Computed values

rhombohedral ordered Ta0.5Nb0.5C in R-3m, neutral V_C, 28-atom cell, μ_i = μ_i(pure element) by r2SCAN => E_f 0.5 eV
GeCrTe3, neutral Te vacancy in a sheet, 30-atom cell by r2SCAN => net spin magnetisation per cell 18 μ_B, maximum spin magnetic moment on a single atom 3.463 μ_B
purple plague (AuAl2) in Fm-3m, (1 1 1)-oriented surface, film 6.9 angstroms in thickness by PBEsol => DOS within ~0.2 eV of E_F 0.588 states/eV per atom
monoclinic La1 O3 Y1 in P2_1/m, (0 1 0)-oriented surface, film 7.5 angstroms in thickness by r2SCAN (remark: doubtful: it includes the strain energy of another functional's geometry) => E_surf 1.2 J m⁻²
Ge1 Ru1 Ti1, (001) film, ~12 Å thick, indexed on the ordered crystal's axes, outermost Ti replaced by Si by LDA => DOS within ~0.2 eV of E_F 0.473 states/eV per atom
C15 ZrMo2 in Fd-3m, Nb_Mo, x_Nb = 25% by WC => DOS within ~0.4 eV of E_F 0.795 states/eV per atom
monoclinic ordered Sc0.6In0.4N in C2/m by TPSS (remark: doubtful: it includes the strain energy of another functional's geometry) => ΔE_f -1.1 eV atom⁻¹
rhombohedral ordered Cs0.5Rb0.5I in R-3m, (11-20)-oriented surface, film 8.1 angstroms in thickness by HSE06@PBE => VBM depth below vacuum 5.7 eV
HfO2 in Pca21, neutral H interstitial, 24-atom cell, Hf-rich by PET-MAD-S 1.6 (machine-learned potential) => E_f 1.3 eV
Ag1 Mg2, (001) film, ca. 10 Å thick, outermost magnesium exchanged for cadmium by optB88-vdW (remark: doubtful) => DOS within ~0.2 eV of E_F 0.397 states/eV per atom
cubic Ag1 Cs1 F6 Ti1 Tl1 in F-43m by LDA (remark: doubtful: it includes the strain energy of another functional's geometry) => enthalpy of mixing ΔH_mix from the Fm-3m end members Tl2AgTiF6 and Cs2AgTiF6 4.639 meV per atom
tetragonal ordered Sc0.6Ga0.4N in I4/mmm, (1 1 0)-oriented surface, film 4.4 angstroms in thickness by PBEsol => CBM depth below vacuum 3.4 eV
Cd2Sn2As3P in C2 by r2SCAN => density ρ 5.394 g/cm³, average nearest-neighbor distance 2.578 Å, cell parameter a 13.35 Å, b-axis lattice constant 6.104 Å, c 6.074 Å, angle β between the conventional lattice vectors a and c 116.8 °
Pt2GeSi in Pmc21, (010) surface, 18.3 Å film by PET-OMat-S (machine-learned potential) => E_surf 1.5 J m⁻²
MgHf2O5 in Cmcm, (001) surface, 15.5 Å film by LDA => VBM depth below vacuum 5.8 eV
Ga1 Sb1, S_Sb, sublattice concentration 1/16 by PBE => theoretical occupied-unoccupied gap 0.000 eV
orthorhombic ordered Hf0.25Ti0.75O2 in Cmmm, neutral V_O (site 1 of 3), 24-atom supercell by PBEsol => mean radial displacement of the defect's first coordination shell (positive outward) 0.377 Å, maximum change in position of a host atom 0.443 Å
tetragonal Nb1 O4 V1 in P-42_1m, (1 0 0)-oriented surface, film 7.0 angstroms in thickness by LDA => net spin moment 0.2 μB per atom
CsAgF3 perovskite, O_F (5-fold site), x_O = 16.7% by PBE => cell parameter a 6.332 Å, c 9.499 Å, avg. dopant–NN distance 2.012 Å, lattice volume change on a per-atom basis 0.474 %
tetragonal Al3 Ir1 Ni1 Pt1 in P4mm, neutral V_Al (next to 6 Al, 4 Ir and 4 Ni), 24-atom supercell by r2SCAN => DOS within ~0.4 eV of E_F 0.369 states/eV per atom
hexagonal Lu in P6_3/mmc, (11-20)-oriented surface, film 8.6 angstroms in thickness by r2SCAN => DOS within ~0.2 eV of E_F 1.768 states/eV per atom
orthorhombic Al1 As3 Ga2 in Imm2, (0 1 0)-oriented surface, film 18.1 angstroms in thickness by r2SCAN+D4 => VBM depth below vacuum 5.3 eV
tetragonal Ga1 Se1 Te1 Tl1 in P4/mbm, (1 0 0)-oriented surface, film 12.7 angstroms in thickness by HSE06@PBE => VBM depth below vacuum 5.8 eV
rhombohedral Cd1 Pb1 S1 Se1 in R3m, neutral V_Pb, 28-atom supercell by HSE06 (remark: doubtful) => net spin magnetisation per cell 2 μ_B
tetragonal Ge1 Ti1 Y1 in P4/nmm, (1 0 0)-oriented surface, film 4.0 angstroms in thickness by r2SCAN (remark: doubtful: it includes the strain energy of another functional's geometry) => E_surf 1.6 J m⁻²
orthorhombic Ba1 Hf2 O6 Sr1 in Amm2 by PBEsol (remark: doubtful) => ΔE_f -3.4 eV atom⁻¹
monoclinic O8 Te3 Zn2 in C2/c, (0 0 1)-oriented surface, film 17.3 angstroms in thickness by HSE06@PBE => theoretical smallest direct gap 4.823 eV
L12 WCo3, (1 1 1)-oriented surface, film 8.3 angstroms in thickness by EAM (force field) => E_surf 1.7 J m⁻²
orthorhombic C1 Ge2 Si2 Sn1 in Imm2, (1 0 0)-oriented surface, film 7.7 angstroms in thickness by rev-vdW-DF2 (remark: doubtful: it includes the strain energy of another functional's geometry) => E_surf 1.2 J m⁻²
orthorhombic Al1 Re2 Sb1 Y2 in Amm2, (0 1 0)-oriented surface, film 6.3 angstroms in thickness by PBEsol => work function φ 3.9 eV
cubic Cl6 Cs2 Re1 in Fm-3m, Se_Cl, sublattice concentration 1/24 by PBEsol => cell parameter a 10.21 Å, avg. dopant–NN distance 2.304 Å, lattice volume change on a per-atom basis -0.091 %
La2GeI2 in C2/m by LDA => volume per atom 35 Å3/atom; vs lab value: La2GeI2 (P-3m1): volume 37.29 Å³/atom (diffraction)